platinum iridium selenide (Pt4IrSe4) in P2_1/c, no. 14
functional: r2SCAN meta-GGA
heat of formation: -0.26 eV/atom

Cl2Fe2O5Sr3 in I4/mmm, no. 139
functional: r²SCAN+U
calculated smallest direct gap: 2.67 eV
calculated E_g^SOC: 2.61 eV
expt.: band gap 2.2 eV (ellipsometry)

AlAs4GaHgSi in I-4, no. 82
functional: DD-r²SCANH with spin-orbit coupling
calculated bandgap: 1.34 eV

intermetallic Ra4PdPt4Cd in C2/m, no. 12
functional: linear response in r²SCAN
e-ph coupling parameter λ from the r²SCAN meta-GGA: 0.14

LiCuTe in I-4c2, (110) surface
functional: r2SCAN meta-GGA
remark: perhaps lowered by a distortion
surface energy γ: 0.34 J/m^2

WIrPt in Imm2
functional: r2SCAN meta-GGA
magnetization M: 0.00 μ_B/atom

SiC in Pbca, (410) surface
functional: r2SCAN meta-GGA
ionization potential (IP): 5.62 eV
expt.: SiC (phase not stated): ionisation energy 6.46 eV (p-type; sum of electron affinity and band gap)

C3Hf4N in Pm-3m, no. 221
functional: r2SCAN meta-GGA
ρ_ph(300 K) along the best-conducting direction (r2SCAN): 14.12 μΩ cm
ρ_max/ρ_min over crystal directions in r2SCAN: 1.00
electrical resistivity due to phonon scattering at 77 K, calculated with Ziman's formula and the r2SCAN functional: 1.32 μΩ cm
r2SCAN phonon-limited TCR at 300 K: 0.480 % per K
Drude relaxation time at 300 K (r2SCAN): 13.6 fs
plasma energy ħω_p (r2SCAN): 5.04 eV

H4Mg3O9Si2 in P31m, no. 157
functional: r²SCAN+rVV10
heat of formation: -2.46 eV/atom
expt.: H4Mg3O9Si2 (serpentine): formation enthalpy -1018.8 kcal/mol, or -2.4544 eV/atom (single crystal, 298 K)

MoTe2 in R3m, gap: HSE06, wavelength: 2000, thickness: 500
functional: r²SCAN with independent particles and HSE06's gap, where absorption reaches 1 per μm
remark: by direct transitions alone, 0.74 eV above the indirect gap
photon energy at α = 1 × 10⁴ cm⁻¹: 1.66 eV

B5Cr2SiV(001) surface in Pmm2, no. 25
functional: r2SCAN meta-GGA
surface energy γ: 1.68 J/m^2

gallium aluminum oxide (GaAlO3) in P6_3/mmc, no. 194, temperature: 300, grain: 20
functional: Boltzmann equation in r²SCAN
average κ_L at 300 K (BTE, r2SCAN): 11.86 W/m·K
smallest principal value of the lattice thermal conductivity tensor at 300 K from the Boltzmann transport equation with r²SCAN: 11.81 W/m·K
lattice thermal conductivity anisotropy ratio κ_max/κ_min at 300 K (BTE, r2SCAN): 1.01
mean relative phonon linewidth at 300 K (BTE, r2SCAN): 2.19 %
relative coherence contribution to the lattice thermal conductivity at 300 K (BTE, r2SCAN): 4.66 %
direction-averaged κ_L (r2SCAN, 300 K, 20 nm grains): 6.4 W/m·K

Al6P6PbS24Te2 in P1, no. 1
functional: HSE06 hybrid DFT
calculated smallest direct gap: 1.57 eV

scandium zirconium nitride (ScZr2N3) in Pnnm, no. 58
functional: r2SCAN meta-GGA
plasma energy ħω_p (r2SCAN): 2.55 eV
r2SCAN resistivity of a square wire of width 8 nm at 300 K: 54.4 μΩ cm
electrical resistivity due to phonon scattering at 77 K, calculated with Ziman's formula and the r2SCAN functional: 1.91 μΩ cm
Drude relaxation time at 300 K (r2SCAN): 21.2 fs
temperature coefficient of the phonon-limited resistivity at 300 K: 0.487 % per K
ρ_max/ρ_min over crystal directions in r2SCAN: 1.61

AlN3OSi2 in P2_1/m, no. 11
functional: HSE06 hybrid DFT
calculated bandgap: 5.22 eV
expt.: AlN3OSi2 (beta-sialon, P63/m): band gap 6.2 eV (ceramic)

2H-tin disulfide
functional: HSE06+D3
heat of formation: -0.52 eV/atom
expt.: formation enthalpy -154 kJ/mol, or -0.532 eV/atom (298 K)